Relaxed structures from a DFT study of Sc on Ba's site in BaTiO3 (P4mm)

They can include metastable forms and reference structures, such as a clean host or a free molecule. Learned potentials proposed many of the starting structures, and made any amorphous part.

A periodic cell (Ba11O36ScTi12, charge +1), relaxed in r2SCAN with forces of up to 0.32 eV/Å left:
60
Lattice="-3.972 -7.944 -4.1134 3.972 -7.944 4.1134 -7.944 3.972 4.1134" pbc="T T T"
Ti -5.881 -6.013 -2.176
O -1.958 -11.944 -2.009
O -3.96 -9.945 -1.96
O -5.963 -7.929 -1.962
O -1.969 -7.944 -1.973
O -7.972 -5.933 -2.008
O -3.959 -5.938 -1.98
O -1.951 -3.944 -2.014
Ba -3.979 -7.942 -0.019
Ba -0.015 -7.945 -0.016
Ba -7.956 -3.988 -0.029
Ba -3.967 -3.973 -0.025
O -1.951 -13.939 0.122
O -1.988 -9.93 0.134
O -5.959 -5.96 0.12
O -1.98 -5.963 0.117
O -9.99 -5.917 0.113
O -5.961 -1.981 0.107
O -1.908 -1.917 0.104
O -5.979 -9.948 0.157
Ti -2.025 -5.975 1.948
Ti -9.995 -5.898 1.93
Ti -6.008 -5.944 1.945
Ti -9.962 -2.049 1.934
Ti -5.979 -1.994 1.941
Ti -1.953 -1.948 1.923
Ti -1.996 -9.954 1.963
Ti -5.931 -9.888 1.98
O -1.974 -11.901 2.109
O -3.999 -9.96 2.123
O 0.027 -9.902 2.113
O -5.993 -7.973 2.134
O -1.991 -7.942 2.125
O -7.944 -5.954 2.099
O -3.97 -5.963 2.104
O 0.034 -5.991 2.114
O -5.955 -3.968 2.098
O -1.968 -3.965 2.084
O -7.934 -1.99 2.099
O -3.96 -1.97 2.075
O -5.988 0.028 2.121
O -6.115 -11.921 2.247
O -7.943 -10.088 2.248
O 2.137 -7.948 2.221
Ba -3.949 -3.953 3.985
Ba -7.966 -7.962 4.088
Ba -3.962 -7.941 4.091
Ba 0.02 -7.949 4.091
Ba -0.005 -3.974 4.09
Ba -7.965 0.008 4.088
Ba -3.967 0.002 4.087
O -5.985 -9.963 4.234
O -5.942 -5.936 4.232
O -1.998 -5.931 4.242
O -5.931 -2.005 4.243
Ti -6.005 -6.015 6.07
Ti -1.928 -5.998 6.074
Ti -6.01 -1.937 6.081
O -3.978 -5.813 6.324
Sc -3.996 -3.999 7.352

A periodic cell (Ba25O78ScTi26, charge +1), relaxed in r2SCAN with forces of up to 0.13 eV/Å left:
130
Lattice="11.9159 3.972 0 0 11.9159 -4.1134 3.972 0 12.3402" pbc="T T T"
Ti 5.93 9.935 -2.153
Ti 1.917 10.005 -2.175
Ti 9.917 9.993 -2.152
Ti 9.969 13.976 -2.18
O 1.986 7.933 -2.018
O 5.972 7.927 -1.996
O 3.982 9.925 -2.022
O 7.969 9.912 -2.002
O 11.927 9.918 -1.997
O 2.001 11.915 -1.95
O 5.977 11.91 -2.004
O 9.948 11.906 -2.021
O 7.967 13.902 -2.026
O 11.92 13.887 -1.95
Ba 3.97 3.967 -0.01
Ba 7.96 3.975 -0.015
Ba 7.955 7.941 -0.024
Ba 11.919 7.929 -0.017
Ba 3.969 7.953 -0.029
Ba 3.98 11.914 -0.038
Ba 7.957 11.925 -0.036
Ba 11.916 11.918 -0.011
O 1.927 1.918 0.119
O 5.966 1.983 0.105
O 10.002 5.894 0.12
O 1.991 5.96 0.106
O 5.961 5.957 0.107
O 1.988 9.928 0.121
O 5.971 9.925 0.103
O 9.937 9.933 0.11
O 9.935 13.903 0.133
Ti 1.941 1.939 1.935
Ti 5.956 1.984 1.947
Ti 1.998 5.928 1.946
Ti 5.986 5.949 1.946
Ti 9.989 5.911 1.935
Ti 1.987 9.905 1.949
Ti 5.971 9.911 1.939
Ti 9.942 9.905 1.947
Ti 9.935 13.886 1.959
O 3.98 1.977 2.087
O 1.989 3.972 2.091
O 5.963 3.971 2.106
O 3.977 5.96 2.107
O 7.954 5.955 2.09
O 1.992 7.949 2.114
O 5.971 7.944 2.107
O 9.941 7.946 2.094
O 3.986 9.93 2.096
O 7.951 9.927 2.109
O 11.923 9.934 2.111
O 5.971 11.919 2.092
O 9.933 11.922 2.118
O 11.924 13.907 2.124
O 9.929 3.976 2.162
O 11.925 5.971 2.161
Ba 3.98 11.908 3.989
Ba 3.974 3.954 4.066
Ba 7.949 3.967 4.086
Ba 11.915 3.974 4.108
Ba 3.983 7.928 4.072
Ba 7.969 7.925 4.078
Ba 11.922 7.941 4.089
Ba 7.961 11.907 4.075
Ba 11.924 11.901 4.077
O 1.99 1.99 4.242
O 5.969 1.987 4.223
O 5.967 5.96 4.243
O 5.952 9.944 4.243
O 13.913 9.929 4.25
O 9.934 5.963 4.256
O 9.935 9.928 4.252
O 9.936 13.897 4.255
O 13.929 13.918 4.251
Ti 5.968 1.965 6.056
Ti 5.968 5.913 6.077
Ti 9.934 5.948 6.084
Ti 13.902 5.936 6.067
Ti 6.017 9.879 6.075
Ti 9.98 9.924 6.088
Ti 13.931 9.88 6.083
Ti 9.932 13.894 6.087
Ti 13.873 13.852 6.082
O 3.984 1.998 6.214
O 7.943 1.997 6.233
O 5.963 3.983 6.227
O 9.934 3.983 6.242
O 13.905 3.98 6.216
O 3.979 5.962 6.234
O 7.939 5.976 6.238
O 11.925 5.973 6.241
O 5.932 7.979 6.238
O 9.928 7.966 6.242
O 13.908 7.96 6.237
O 11.925 9.949 6.232
O 7.919 9.97 6.235
O 9.95 11.927 6.238
O 13.94 11.952 6.239
O 11.948 13.932 6.234
O 3.98 10.075 6.333
O 5.812 11.91 6.341
Sc 3.98 11.906 7.339
Ba 3.976 3.974 8.204
Ba 7.949 3.973 8.201
Ba 11.914 3.97 8.2
Ba 11.911 7.947 8.213
Ba 3.976 7.965 8.205
Ba 7.943 7.95 8.21
Ba 7.935 11.912 8.213
Ba 11.923 11.917 8.22
O 9.94 9.93 8.345
O 13.91 9.925 8.347
O 5.892 9.998 8.35
O 13.975 13.97 8.344
O 5.946 1.959 8.362
O 5.959 5.95 8.354
O 13.931 5.933 8.362
O 9.932 5.955 8.363
Ti 5.998 2.033 10.193
Ti 5.923 6.025 10.193
Ti 9.882 5.956 10.202
Ti 13.858 6.004 10.197
O 7.926 1.946 10.347
O 9.922 3.957 10.35
O 7.949 5.94 10.342
O 11.954 5.913 10.348
O 13.946 7.898 10.349
O 5.932 3.923 10.351
O 3.981 1.826 10.453
O 14.06 3.966 10.457

A periodic cell (Ba11O36ScTi12, charge +1), relaxed in HSE06 with forces of up to 0.14 eV/Å left:
60
Lattice="-3.972 -7.944 -4.1134 3.972 -7.944 4.1134 -7.944 3.972 4.1134" pbc="T T T"
Ti -5.872 -6.024 -2.188
O -1.958 -11.947 -2
O -1.964 -7.942 -1.961
O -7.98 -5.936 -2.003
O -3.959 -5.934 -1.96
O -1.96 -3.934 -2.005
O -3.954 -9.944 -1.945
O -5.966 -7.925 -1.945
Ba -3.976 -7.944 -0.029
Ba -7.96 -3.984 -0.05
Ba -3.974 -3.968 -0.023
O -1.98 -5.967 0.145
O -9.98 -5.924 0.148
O -5.964 -1.976 0.136
O -1.917 -1.919 0.134
O -1.944 -13.943 0.154
O -5.978 -9.947 0.186
O -1.984 -9.928 0.165
O -5.962 -5.965 0.156
Ti -1.994 -9.963 1.948
Ti -2.038 -5.978 1.933
Ti -10.011 -5.89 1.918
Ti -6.026 -5.939 1.94
Ti -9.967 -2.058 1.92
Ti -5.99 -2.002 1.924
Ti -1.961 -1.952 1.906
Ti -5.927 -9.885 1.968
O -1.964 -11.893 2.116
O -3.996 -9.959 2.125
O 0.036 -9.9 2.12
O -5.989 -7.978 2.129
O -1.989 -7.939 2.127
O -7.926 -5.952 2.102
O -3.953 -5.968 2.105
O 0.048 -5.99 2.118
O -5.952 -3.968 2.098
O -1.962 -3.961 2.09
O -7.928 -1.991 2.102
O -3.956 -1.962 2.08
O -5.99 0.031 2.116
O -6.105 -11.922 2.244
O -7.936 -10.081 2.245
O 2.133 -7.942 2.22
Ba -3.966 -3.959 3.952
Ba -7.965 -7.961 4.064
Ba -3.977 -7.939 4.077
Ba 0.02 -7.948 4.069
Ba -7.947 -3.969 4.077
Ba 0.001 -3.982 4.071
Ba -7.968 0.01 4.065
Ba -3.99 0 4.068
O -5.983 -9.958 4.267
O -5.946 -5.941 4.256
O -1.996 -5.934 4.269
O -5.933 -1.997 4.262
Ti -6.007 -6.022 6.049
Ti -1.921 -6.008 6.061
Ti -6.02 -1.925 6.056
O -3.975 -5.82 6.328
Sc -3.994 -3.998 7.266

A periodic cell (Ba11O36ScTi12, net moment 1 μB), relaxed in HSE06 with forces of up to 0.25 eV/Å left:
60
Lattice="-3.972 -7.944 -4.1134 3.972 -7.944 4.1134 -7.944 3.972 4.1134" pbc="T T T"
Ti -5.895 -5.99 -2.172
O -1.949 -11.951 -1.993
O -3.936 -9.97 -1.954
O -1.946 -7.968 -1.978
O -3.867 -5.939 -1.953
O -5.959 -8.027 -1.941
Ba -3.967 -7.939 -0.032
Ba -7.975 -3.97 -0.046
Ba -3.955 -3.961 -0.018
O -1.925 -13.962 0.101
O -1.976 -9.917 0.148
O -5.964 -5.963 0.112
O -1.964 -5.968 0.137
O -9.971 -5.942 0.144
O -5.966 -1.973 0.11
O -1.934 -1.934 0.124
O -5.974 -9.967 0.16
Ti -1.968 -9.964 1.947
Ti -2.039 -5.966 1.935
Ti -10.02 -5.89 1.919
Ti -6.028 -5.94 1.917
Ti -9.993 -2.059 1.917
Ti -5.98 -2 1.913
Ti -1.951 -1.908 1.915
Ti -5.917 -9.888 1.955
O -1.955 -11.826 2.114
O -4.016 -9.955 2.111
O 0.043 -9.88 2.112
O -5.992 -7.98 2.107
O -1.989 -7.921 2.134
O -7.9 -5.967 2.096
O -3.969 -5.976 2.087
O 0.043 -5.989 2.125
O -5.96 -3.984 2.077
O -1.967 -4.011 2.098
O -7.905 -1.997 2.106
O -4.011 -1.982 2.081
O -6.013 0.031 2.108
O -9.881 0.06 2.098
O -4.07 2.017 2.11
O -6.126 -11.91 2.248
O -7.939 -10.068 2.217
Ba -3.968 -3.957 3.952
Ba -7.962 -7.977 4.062
Ba -3.973 -7.947 4.069
Ba 0.03 -7.936 4.076
Ba -7.942 -3.959 4.08
Ba 0.002 -3.991 4.075
Ba -7.968 0.004 4.068
Ba -3.998 -0.013 4.064
O -5.976 -9.951 4.242
O -5.937 -5.94 4.239
O -2.017 -5.932 4.256
O -5.939 -1.997 4.264
Ti -5.994 -6.017 6.047
Ti -1.932 -6.003 6.062
Ti -6.024 -1.919 6.081
O -3.992 -5.797 6.342
O -5.817 -3.964 6.311
Sc -4.025 -3.957 7.278

A periodic cell (Ba11O36ScTi12, charge +1), relaxed in DD-RSH-CAM with forces of up to 0.17 eV/Å left:
60
Lattice="-3.972 -7.944 -4.1134 3.972 -7.944 4.1134 -7.944 3.972 4.1134" pbc="T T T"
Ti -5.873 -6.023 -2.19
O -1.961 -11.949 -2.001
O -3.953 -9.943 -1.954
O -5.965 -7.925 -1.954
O -1.966 -7.943 -1.968
O -7.983 -5.94 -2.003
O -3.959 -5.937 -1.967
O -1.964 -3.932 -2.007
Ba -7.957 -3.986 -0.052
Ba -3.977 -7.945 -0.03
Ba -3.975 -3.971 -0.025
O -5.964 -1.977 0.142
O -1.923 -1.924 0.138
O -1.948 -13.939 0.162
O -5.974 -9.945 0.201
O -1.988 -9.926 0.175
O -5.96 -5.968 0.165
O -1.982 -5.97 0.153
O -9.976 -5.929 0.155
Ti -1.996 -9.961 1.949
Ti -2.037 -5.979 1.931
Ti -10.011 -5.889 1.915
Ti -6.024 -5.94 1.939
Ti -9.969 -2.059 1.917
Ti -5.992 -2.003 1.92
Ti -1.959 -1.95 1.9
Ti -5.924 -9.882 1.974
O -1.964 -11.891 2.115
O -3.995 -9.957 2.128
O 0.036 -9.9 2.118
O -5.987 -7.978 2.13
O -1.989 -7.937 2.126
O -7.922 -5.951 2.101
O -3.95 -5.966 2.105
O 0.05 -5.989 2.116
O -5.951 -3.968 2.096
O -1.961 -3.961 2.089
O -7.926 -1.992 2.099
O -3.954 -1.962 2.079
O -5.99 0.029 2.113
O -6.104 -11.923 2.243
O -7.934 -10.081 2.245
O 2.133 -7.942 2.221
Ba -3.963 -3.957 3.945
Ba -7.968 -7.958 4.062
Ba -3.977 -7.937 4.077
Ba 0.018 -7.947 4.067
Ba -7.95 -3.969 4.073
Ba 0 -3.979 4.07
Ba -7.971 0.008 4.061
Ba -3.986 -0.002 4.066
O -5.982 -9.957 4.273
O -5.948 -5.941 4.266
O -1.995 -5.935 4.28
O -5.934 -1.997 4.273
Ti -6.01 -6.023 6.051
Ti -1.921 -6.011 6.063
Ti -6.021 -1.924 6.058
O -3.975 -5.82 6.328
Sc -3.992 -3.996 7.246

A periodic cell (Ba11O36ScTi12, net moment 1 μB), relaxed in DD-RSH-CAM with forces of up to 0.10 eV/Å left:
60
Lattice="-3.972 -7.944 -4.1134 3.972 -7.944 4.1134 -7.944 3.972 4.1134" pbc="T T T"
Ti -5.915 -5.984 -2.17
O -1.952 -11.941 -1.99
O -3.94 -9.977 -1.963
O -1.941 -7.967 -1.986
O -3.845 -5.931 -1.954
Ba -3.974 -7.944 -0.052
Ba -7.972 -3.97 -0.055
Ba -3.958 -3.961 -0.037
O -1.921 -13.964 0.082
O -5.965 -5.965 0.112
O -1.959 -5.973 0.144
O -5.963 -1.968 0.126
O -1.948 -1.951 0.127
O -5.972 -9.975 0.187
O -1.981 -9.905 0.15
O -9.966 -5.951 0.156
Ti -1.973 -9.952 1.94
Ti -2.041 -5.966 1.931
Ti -10.012 -5.899 1.918
Ti -6.025 -5.94 1.911
Ti -9.986 -2.064 1.913
Ti -5.985 -1.998 1.911
Ti -1.953 -1.92 1.905
Ti -5.919 -9.884 1.963
Ti 1.915 -5.89 1.987
O -1.957 -11.799 2.111
O -4.007 -9.943 2.113
O 0.042 -9.874 2.107
O -5.99 -7.974 2.105
O -1.986 -7.916 2.132
O -7.9 -5.967 2.088
O -3.963 -5.974 2.076
O 0.046 -5.983 2.128
O -5.957 -3.988 2.071
O -1.968 -4.016 2.099
O -7.899 -2 2.103
O -3.998 -1.997 2.081
O -6.012 0.028 2.111
O -9.874 0.061 2.094
O -4.086 2.016 2.111
O -7.929 -10.065 2.218
O -1.999 -0.114 2.173
O -6.13 -11.912 2.255
Ba -3.972 -3.957 3.94
Ba -7.962 -7.972 4.073
Ba -3.973 -7.943 4.063
Ba 0.027 -7.935 4.077
Ba -7.937 -3.963 4.074
Ba -0.002 -3.986 4.078
Ba -7.97 0 4.064
Ba -3.995 -0.024 4.056
O -5.965 -9.947 4.245
O -5.932 -5.938 4.253
O -2.029 -5.931 4.276
O -5.937 -1.997 4.29
Ti -5.994 -6.017 6.048
Ti -1.947 -6.005 6.066
O -5.813 -3.967 6.312
O -3.997 -5.793 6.353
Sc -4.025 -3.943 7.267
